DFT results

## MgZn2-type YRe2
PBE results
volume: 18.7 A^3/atom

## α-lithium aluminium oxide, -1% biaxial strain parallel to (0001)
PBE+D3(BJ) results
volume: 7.9 A^3/atom
measured: unstrained LiAlO2 (P41212): volume = 10.52 Å³/atom (diffraction)

## cubic boron monoarsenide [F-43m]
LAK results
volume: 14.1 A^3/atom
measured: volume = 13.63 Å³/atom (diffraction)

## BaCaTi2O6 (barium calcium titanium oxide) [P4/mmm], ε_[110] = -0.8%, uniaxial
CHGNet 0.3.0 (machine-learned potential) results
volume: 12.4 A^3/atom